With PBEsol, we obtain for W substituting for Mo in MoGeSi in I4mm (1 in 9) an average DOS within approximately ±0.4 eV of the Fermi level of 0.181 states/eV per atom.
With LDA, we obtain for a neutral vacancy on the S sublattice (next to 3 W) in VWS₄ in P6̄m2, no. 187 (24-atom cell) an average DOS within approximately ±0.4 eV of the Fermi level of 0.452 states/eV per atom, a M_tot per cell of 0.004 Bohr magnetons and a largest on-site spin moment of 0.001 Bohr magnetons.
With PBEsol+D3(BJ), we obtain for a (100) film of Ba2SnPbO6 (about 9 Å thick, with Se for the outermost O) an electron work function of 6.2 eV.
Calculations on Al₄GaP₃As₂ in Cm, no. 8 with B3LYP yield a calculated widest DOS gap near the Fermi level EF of 2.799 eV and a calculated HOMO-LUMO gap of 2.799 eV.
With r2SCAN, we obtain for GdCuAs2 in P4/nmm a calculated band gap Eg of 0.0 eV.
Calculations on wurtzite magnesium telluride(101̄0) (15.8 Å film) with PBEsol yield a surface energy per unit area of 0.3 J/m².
With PBEsol, we obtain for a neutral S-on-Se antisite in Cd₂SeS in P4̄m2, no. 115 (32-atom cell, from the pure elements) an E_f of -0.1 eV.
Calculations on VScSi₂S₂ in P4mm, no. 99 with PBE yield a lattice parameter a of 3.455 angstrom and a c of 7.775 angstrom.
With HSE06@PBE, we obtain for zircon-type lutetium(III) phosphate(110) (9.6 Å film) a calculated direct gap Eg,dir of 6.479 eV. In the lab, bulk LuPO4 (I41/amd) shows a band gap of 8.27 eV (approximate).
With PBE, we obtain for TiMoS2Te2 in P-6m2 (remark: doubtful: it includes the strain energy of another functional's geometry) a heat of formation of -0.6 eV atom⁻¹.
Calculations on a neutral W self-interstitial in Mo₂W₂Se₅Te₃ in Cm, no. 8 (24-atom cell) with rev-vdW-DF2 yield a greatest distance moved by any host atom of 1.168 angstrom.
Calculations on niobium diarsenide(110) in I4/mmm, no. 139 (9.6 Å film) with r2SCAN (remark: doubtful: it includes the strain energy of another functional's geometry) yield a surface energy per unit area of 0.7 J/m².
With PBE, we obtain for a (101) surface slab of Mn₂BaP₂ (about 11 Å thick, with Sb for the outermost P) an electron work function of 4.2 eV.
With MACE-MPA-0 (machine-learned potential), we obtain for C54 TiSi2 in Fddd a V/N of 14 Å^3/atom. Measurements on TiSi2 (Fddd) find a volume of 14.14 Å³/atom (diffraction).
Calculations on ZrHf₄N₅ in Immm, no. 71 with PET-OMat-S (machine-learned potential) yield a V/N of 12 Å^3/atom.
With rev-vdW-DF2, we obtain for Pb₂SnCGe₂(100) in I4̄m2, no. 119 (4.2 Å film) (remark: doubtful: it includes the strain energy of another functional's geometry) a surface energy per unit area of 0.6 J/m².
With PBE, we obtain for NbHfN₂ in P6̄m2, no. 187 a V/N of 11 Å^3/atom.
Calculations on AuPt in P4/mmm, no. 123 with PBE yield a B0 of 190 GPa.
Calculations on Hg-site Ga in Hg₂CdTe₃ in C2, no. 5 (1 in 8) with rSCAN (remark: doubtful: it includes the strain energy of another functional's geometry) yield a substitutional energy of 0.4 eV.
With PBE+D3(BJ), we obtain for CdCs₂ClF₃ in Immm, no. 71 a directional harmonic mean hole mass ⟨1/mh*⟩⁻¹ of 0.901 m0 and a maximum zone-centre phonon frequency ω_max of the modelled cell of 331.2 cm⁻¹.
With vdW-DF-C09, we obtain for a 2D form of Ga₂SeS in P3̄m1, no. 164 (1 layer) (remark: doubtful) a valence band maximum below the vacuum level of 5.9 eV.
With HSE06@PBE, we obtain for beta-AlGaO₃(100) (6.0 Å film) a valence band maximum below the vacuum level of 8.6 eV.
Calculations on trilithium bismuthide(0001) in P6₃/mmc, no. 194 (8.5 Å film) with HSE06 yield a calculated band gap Eg of 1.4 eV. Experimentally, bulk Li3Bi (Fm-3m) has a band gap of 0.7 eV (thermal gap).
Calculations on MoW₂Ge₃Si₃(010) in Cm, no. 8 (7.0 Å film) with PBE yield a surface energy per unit area of 1.9 J/m².